PBEsol run on MgAuY2 (space group Fm-3m, No. 225) finished: volume = 23.8 Å^3/atom
PBEsol run on LiNbIrAl (space group P-43m) finished: volume = 14.2 Å^3/atom
CHGNet 0.3.0 (machine-learned potential) run on post-perovskite magnesium metasilicate, +1.2% [100] uniaxial strain finished: volume = 8.4 Å^3/atom [measured: unstrained MgSiO3 (Pbca): volume 10.42 Å³/atom (diffraction)]
SevenNet-0 (machine-learned potential) run on Mo2WPd3AlGe2 (space group Pm) finished: volume = 15.5 Å^3/atom
GFN1-xTB (tight binding) run on Cu7Ag (space group P-6m2, No. 187), pressurized to 6 GPa finished: volume = 15.0 Å^3/atom
r2SCAN run on AgInSeTe (space group R3m), -2.4% biaxial strain in the (0001) plane finished: volume = 30.6 Å^3/atom
PET-OMAD-S+D3(BJ) (machine-learned potential) run on SnTl4Se8 (space group R3m, No. 160) finished: volume = 27.1 Å^3/atom
r²SCAN+rVV10 run on NbMoSe4 (space group R3m), at 1.5 GPa finished: volume = 20.6 Å^3/atom
SevenNet-l3i5 (machine-learned potential) run on NbTaVN3 (space group P3m1, No. 156) finished: volume = 10.3 Å^3/atom
PET-OMat-S (machine-learned potential) run on Al6NiRhCo4 (space group Imm2, No. 44), +1% [001] uniaxial strain finished: volume = 12.1 Å^3/atom
rev-vdW-DF2 run on W2ReSSe5 (space group Cm), +1.5% biaxial strain in the (001) plane finished: volume = 20.3 Å^3/atom
AM05 run on La2GaTe (space group P4/mmm) finished: volume = 31.6 Å^3/atom
SG4 run on In3AgP2Se2 (space group P-4m2, No. 115) finished: volume = 26.3 Å^3/atom
LDA run on SiAs (space group Pnnm), at 8 GPa finished: volume = 17.7 Å^3/atom
SevenNet-l3i5 (machine-learned potential) run on NiPd3Ti2Ge3 (space group Amm2, No. 38), ε_biax = +1.5% in the (001) plane finished: volume = 15.6 Å^3/atom
PET-MAD-S 1.6+D3(BJ) (machine-learned potential) run on Sn3TiSSe7 (space group P3m1, No. 156), pressurized to 3 GPa finished: volume = 23.0 Å^3/atom
HSE06 run on Al5Ni2Nb (space group I4/mmm, No. 139) finished: volume = 13.8 Å^3/atom
MS2 run on CdIr2Sc (space group Fm-3m, No. 225) finished: volume = 16.2 Å^3/atom
r2SCAN run on SbSeO (space group I4/mmm, No. 139) finished: volume = 19.2 Å^3/atom
r2SCAN run on NiCo2Ru2 (space group I4mm, No. 107) (remark: doubtful) finished: volume = 12.0 Å^3/atom
r2SCAN run on low-temperature monoclinic BaBiO3 (space group P21/c) finished: volume = 16.6 Å^3/atom [measured: volume 16.36 Å³/atom (diffraction)]
r²SCAN+rVV10 run on WNb3Te2S2Se4 (space group Pm, No. 6) finished: volume = 22.7 Å^3/atom
PBEsol run on ordered Cs0.5K0.5TlSe2 (space group I422, No. 97), I422 site ordering, fraction of unlike pairs = 100% finished: volume = 30.8 Å^3/atom
PET-OMat-S (machine-learned potential) run on hexagonal tungsten trioxide (space group P6/mmm, No. 191), ε_biax = -1% in the (11-20) plane finished: volume = 15.4 Å^3/atom [measured: unstrained WO3 (P6/mmm): volume 14.99 Å³/atom (diffraction)]